DFT results

optPBE-vdW gives Zn5SeTe4 (I-4) an energy of formation of -0.51 eV per atom.

PET-OMat-S (machine-learned potential) predicts that FePdN2 (I-42d) has an energy of formation of 0.25 eV per atom.

HSE06 gives rhombohedral In₂MgO₆Si (R3̄, No. 148) (remark: doubtful: it includes the strain energy of another functional's geometry) an energy of formation of -2.17 eV per atom.

MACE-MPA-0 (machine-learned potential) gives triclinic C₁₂H₄I₄O₂S₄ (P1̄, No. 2) (remark: doubtful: it includes the strain energy of another functional's geometry) an energy of formation of 0.01 eV per atom.

HSE06 gives hexagonal CuTe₂Ti₆ (P6̄2m, No. 189) an energy of formation of -0.40 eV per atom.

GGA-PBEsol gives trigonal O₂Pu₂Se (P3̄m1, No. 164) an energy of formation of -2.81 eV per atom.

HSE06 gives cubic Mn₃Se₄ (Fd3̄m, No. 227) an energy of formation of -0.77 eV per atom.

r²SCAN gives trigonal Cd₆Se₅Te (P3̄m1, No. 164) an energy of formation of -0.59 eV per atom.

HSE06 gives tetragonal GeNbZr (P4/nmm, No. 129) (remark: doubtful: it includes the strain energy of another functional's geometry) an energy of formation of -0.82 eV per atom.

PET-OMat-S (machine-learned potential) predicts that Sc2SSe2 (Immm) has an energy of formation of -1.74 eV per atom.

r2SCAN+rVV10 gives Sr2Pd3CuBi4 (P-4m2) (remark: doubtful: it includes the strain energy of another functional's geometry) an energy of formation of -0.54 eV per atom.

r²SCAN predicts that trigonal CuIn₂Ni₂ (P3m1, No. 156) (remark: doubtful: it includes the strain energy of another functional's geometry) has an energy of formation of -0.07 eV per atom.

SevenNet-0 (machine-learned potential) gives trigonal Ni₂RuSi₄W₂ (P3m1, No. 156) (remark: doubtful: it relaxed to a cell whose proportions differ from the given one's by over 8%) an energy of formation of -0.16 eV per atom.

BEEF-vdW predicts that tetragonal Ge₃Mo₄Ti (I4/mmm, No. 139) has an energy of formation of 0.01 eV per atom.

r²SCAN predicts that tetragonal Al₂CoNi (P4/mmm, No. 123) has an energy of formation of -0.60 eV per atom.

GGA-PBEsol predicts that monoclinic Cu₂Se₅W (C2/m, No. 12) has an energy of formation of 0.00 eV per atom.

r²SCAN predicts that rhombohedral CaLaPS (R3̄m, No. 166) has an energy of formation of -1.86 eV per atom.

r2SCAN+D3(BJ) gives ZrMoSe4 (Cm) an energy of formation of -0.97 eV per atom.

GGA-PBEsol predicts that rhombohedral Al₂Ga₃In₂P₇ (R3m, No. 160) has an energy of formation of -0.37 eV per atom.

GGA-PBEsol predicts that rhombohedral Co₃W (R3̄m, No. 166) has an energy of formation of -0.13 eV per atom.

PET-OMAD-S (machine-learned potential) predicts that MoZr5N5 (C2/m) has an energy of formation of -1.51 eV per atom.

BEEF-vdW predicts that trigonal SSe₅Sn₂Zr (P3m1, No. 156) (remark: doubtful: it includes the strain energy of another functional's geometry) has an energy of formation of -0.69 eV per atom.

GGA-PBEsol gives tetragonal SnZr₂ (I4/mcm, No. 140) an energy of formation of -0.51 eV per atom.

PET-OMat-S+D3(BJ) (machine-learned potential) gives orthorhombic In₄Te₃ (Pnnm, No. 58) an energy of formation of -0.27 eV per atom. As measured, it has a formation enthalpy of -235.5 kJ/mol, or -0.3487 eV/atom (powder, 298.15 K, bomb calorimetry of the reaction with Te to InTe).

GGA-PBEsol predicts that tetragonal Co₈Hf (I4/mmm, No. 139) has an energy of formation of -0.06 eV per atom.

r²SCAN predicts that monoclinic ordered CdSnAs₀.₅Sb₁.₅ (C2, No. 5) has an energy of formation of -0.11 eV per atom.

GGA-PBEsol gives hexagonal GeLiZn (P6₃/mmc, No. 194) an energy of formation of -0.20 eV per atom.

LDA predicts that monoclinic Cd₂Mg₆Se₉Te₃Zn₄ (Pm, No. 6) (remark: doubtful: it includes the strain energy of another functional's geometry) has an energy of formation of -0.77 eV per atom.

HSE06 predicts that orthorhombic IrLaSe₂Y₅ (Amm2, No. 38) (remark: doubtful: it includes the strain energy of another functional's geometry) has an energy of formation of -0.98 eV per atom.

SOGGA predicts that triclinic C₁₆H₁₂N₈Se₂ (P1̄, No. 2) (remark: doubtful: it includes the strain energy of another functional's geometry) has an energy of formation of 0.09 eV per atom.

GGA-PBEsol predicts that LaRhP (I41md) has an energy of formation of -1.29 eV per atom.

HSE06 predicts that tetragonal Bi₃O₂Pb₇ (I4/mmm, No. 139) has an energy of formation of -0.21 eV per atom.